1. Y3AgCu2Se6 in P31m: DD-r2SCANH with spin-orbit coupling DD-r²SCANH direct–fundamental gap difference E_g,dir − E_g 0.31 eV
2. CaYNi4Si4 in Cmmm: DFT (r2SCAN) ρ 5.29 g/cm3, energy relative to competing phases 3 meV per atom, E_coh per atom 5.11 eV per atom, N(E_F) 0.55 per eV per atom
3. Li4RhH5(101) surface in I4/m: DFT (r2SCAN) electron work function 2.19 eV
4. ordered PdIn0.25Ga0.75 in R3: DFT (r2SCAN) enthalpy of formation -0.61 eV per atom
5. ScTiCo2Si2 in P21/c, (10-1) surface: DFT (r2SCAN) electron work function 4.29 eV
6. Cd4ZnO5 in I4/m: r2SCAN+rVV10 magnetization M 0.00 Bohr magnetons per atom
7. SrLaNiTaO6 in Pc: r2SCAN+U largest site-resolved magnetic moment 1.71 Bohr magnetons, magnetization 0.00 T, energy of the lowest non-ferromagnetic order relative to the ferromagnetic state -7 meV per magnetic atom
8. BaAgScTe3 in Cmcm, neutral silver vacancy: DFT (r2SCAN) vacancy-induced Δμ_tot 0.00 Bohr magnetons
9. Ga2P2HCl in P21/m: r2SCAN+rVV10 shear modulus μ 19 GPa, elastic modulus (E) 47 GPa
10. K6SeS2(010) surface in Immm: DFT (r2SCAN) E_surf 0.27 J/m2
11. LuCoGeO5 in Pbam: DFT (r2SCAN) enthalpy of formation -2.35 eV per atom
12. molybdenum monocarbide (MoC) in I41md: DFT (r2SCAN) enthalpy of formation -0.14 eV per atom; vs experiment: MoC (phase not stated): formation enthalpy = -2 kcal/mol (298 K)
13. CoAlTe in C2/m: r2SCAN+rVV10 shear modulus μ 21 GPa, elastic modulus (E) 53 GPa
14. BeGa2SiN4 in I-4: an optimally tuned hybrid (PBE-based) optimally tuned α_SR 25.8 %, spread of the WF selected for tuning 1.37 Å²
15. Sr2MnFe3As4 in P42/mcm: DFT (r2SCAN) ρ 5.66 g/cm3, E_coh per atom 3.91 eV per atom, N(E_F) 0.101 per eV per atom
16. NiZn2 in P-3m1: DFT (r2SCAN) shear modulus μ 36 GPa, elastic modulus (E) 101 GPa
17. Zr12TlInC6Te4 in P-6: DFT (r2SCAN) average volume per atom 18.3 Å^3/atom
18. Ag4Mg3TeO8 in R-3m: DFT (r2SCAN) magnetization M 0.00 Bohr magnetons per atom
19. Ti2CrSi6 in C222: DFT (r2SCAN) shear modulus μ 139 GPa, elastic modulus (E) 322 GPa
20. PbHf2O5 in P21/c: DFT (r2SCAN) bulk modulus B_0 63 GPa
21. silver(I) iodide (AgI) in Pnma: HSE06+D3 calculated E_g (direct) 2.28 eV, calculated E_g (with SOC) 2.08 eV, ρ 6.80 g/cm3, energy relative to competing phases 9 meV per atom; vs experiment: AgI (P63mc): band gap = 2.8 eV; AgI (phase not stated): density = 5.7 g/cm³ (298 K); AgI (wurtzite, P63mc): band gap = 2.8 eV (300 K)
22. Ni3Rh2AgGa4Bi in P4/nmm, (001) surface, slab: large: RPBE RPBE ΔE_ads(*H) 0.75 eV
23. hexagonal boron nitride: r2SCAN+D4 enthalpy of formation -1.40 eV per atom; vs experiment: formation enthalpy = -254 kJ/mol (hexagonal (graphite-like))
24. Mg2VS3 in P-3m1: r2SCAN+rVV10 magnetization M 0.17 Bohr magnetons per atom
25. NiCu4Sb2 in R-3m: DFT (r2SCAN) ρ 7.40 g/cm3, E_coh per atom 3.57 eV per atom, N(E_F) 0.438 per eV per atom
26. W10Se19(010) surface in Imm2, slab: large: the study of adsorption in HSE06+D4 (starting from r2SCAN+rVV10's structures) adsorption energy E_ads of CO calculated using HSE06 with the D4 dispersion correction -1.36 eV
27. TaIrSn in P-4m2: DFT (r2SCAN) average volume per atom 20.0 Å^3/atom
28. NiIrGe2 in Pmc21, (110) surface, no spin: r2SCAN+rVV10 electron work function 4.72 eV
29. SbAsSeS2 in Pnma: r2SCAN+D4 shear modulus μ 12 GPa, elastic modulus (E) 32 GPa
30. TlGa9(OH)10F20 in P-1: hybrid DFT (HSE06) calculated E_g (with SOC) 4.97 eV
31. nickel monoboride (NiB) in Cmcm, (111) surface plane: DFT (r2SCAN) NH3 adsorption energy ΔE_ads in the molecular state from r2SCAN -0.89 eV
32. TiTa6MoP8 in Cmm2: DFT (PBEsol) calculated energy band gap 0.00 eV